HSE gives monoclinic HgCdZn$_2$TeSe$_3$ in Pm, monoclinic a theoretical E$_g$^dir of 0.701 eV. vdW-DF3-opt2 gives beta-CoGa (under an applied pressure of 5 GPa) an atomic volume of 11.3 Å^3/atom. When CoGa (Pm-3m) at ambient pressure is measured, the volume is 11.98 Å³/atom (diffraction). r²SCAN gives hexagonal CaAgBi in P6$_3$/mmc, hexagonal a formation energy per atom of -0.61 eV/atom. AM05 predicts that Hf2GaC in R3m has a theoretical band gap of 0.00 eV. r²SCAN gives baddeleyite-type hafnium dioxide a theoretical band gap of 4.59 eV. As measured, it has a band gap of 5.7 eV (monoclinic). r²SCAN+rVV10 predicts that trigonal VSn$_3$S$_7$Te in P3m1, trigonal has an average DOS within approximately ±0.4 eV of the Fermi level of 0.351 states/eV per atom, an electron spin polarization in an energy window around E$_F$ of 60.82 % and a largest atomic spin magnetic moment of 1.479 μB. HSE predicts that tetragonal Ca$_2$Sc$_2$O$_5$ in P4/mmm, tetragonal (remark: doubtful) has a hole conductivity effective mass (directional harmonic mean) of 1.143 m_0. HSE gives BaZn2Si2O7 in Cmcm (+1.5% shear strain between [100] and [001]) an E$_{onset}$ (α = 10 μm⁻¹) of 6.867 eV, a reflectivity R(λ = 589 nm) of 6.020 %, a refractive index at 589 nm of 1.650, an extinction coefficient at 589 nm of 0.000, a refractive index at 193 nm of 1.896 and an extinction coefficient at 193 nm of 0.103. rVV10 gives tetragonal CrFe$_5$Zn$_2$ in I4/mmm, tetragonal (remark: doubtful) a net magnetization of 0.65 Bohr magnetons per atom. r²SCAN+D3(BJ) gives CH8N4O4S in P-1 an a of 5.887 Å, a unit-cell edge length b of 7.370 Å, a cell length c of 7.657 Å, a mass density of 1.861 g/cc and a mean nearest-neighbour (NN) spacing of 1.172 Å. PET-OMat-S (machine-learned potential) gives orthorhombic Nb$_2$PtAg$_3$ in Pmm2, orthorhombic an atomic volume of 17.1 Å^3/atom. r²SCAN gives orthorhombic PbHg$_2$STe$_2$ in Imm2, orthorhombic a mass density of 6.963 g/cc, a mean nearest-neighbour (NN) spacing of 2.773 Å, an a of 4.532 Å, a unit-cell edge length b of 4.765 Å, a cell length c of 19.78 Å and a mean distance between the mercury site and the 4 closest atoms of 2.791 Å. HSE predicts that LaNi2Ge in Cmcm (+1.6% biaxial strain in the (001) plane, other dimensions held) has an average DOS within approximately ±0.2 eV of the Fermi level of 0.533 states/eV per atom. WC gives LiInGeSe4 in I-4 a lowest optical phonon frequency at Γ (imaginary shown as negative) of 63.85 1/cm. HSE06+D3(BJ) gives trigonal silicon(IV) oxide in P$\bar{3}$m1, trigonal an E$_{onset}$ (α = 10 μm⁻¹) of 9.812 eV, a reflectivity R(λ = 589 nm) of 6.068 %, a refractive index at 589 nm of 1.654, an extinction coefficient at 589 nm of 0.000, a refractive index at 193 nm of 1.750 and an extinction coefficient at 193 nm of 0.000. Experiment gives SiO2 (amorphous, silica glass) a refractive index of 1.459 (fibre). mBJ predicts that rhombohedral Ba$_2$TlNbO$_6$ in R$\bar{3}$, rhombohedral (ε_[0001] = +1.6%, uniaxial) (remark: doubtful) has a hole conductivity effective mass (directional harmonic mean) of 0.753 m_0. PET-OMat-S (machine-learned potential) gives MnNi3Co3Pt in P4mm a formation energy per atom of -0.07 eV/atom. r²SCAN gives B4SbAsP2 in Pm a theoretical E$_g$^dir of 0.799 eV. GGA-PBEsol predicts that BaSrPd2Rh4In8 in P2/m (remark: without LO-TO splitting) has a highest phonon wavenumber at q = 0 (without LO–TO splitting) of 202 1/cm. MACE-MPA-0 (machine-learned potential) gives cubic MgCoIrSn in F$\bar{4}$3m, cubic (-1.5% equibiaxial strain in (110)) a strain energy of 5.988 meV/atom and a mean in-plane stress (negative in compression) of -4.334 GPa. DFT-LDA gives Lu2Ge2O5 in P-3m1 (on the lattice of Sc2Ge2O5) a theoretical E$_g$^dir of 0.818 eV. M05-2X gives CuBSSe in Cc (at 8 GPa) a theoretical band gap of 4.63 eV. GGA-PBEsol gives InAl2Sb3 in Imm2 an atomic volume of 31.0 Å^3/atom. DFT-LDA predicts that Al4Zr2C5 in R-3m (+1% uniaxial strain along [1-100]) has an average DOS within approximately ±0.4 eV of the Fermi level of 0.174 states/eV per atom.